Calculated properties

Formula	measured	Method	Computed min. direct gap [eV]
alpha-V2O5	smallest direct gap = 2.3 eV (powder, diffuse reflectance)	HSE06	3.67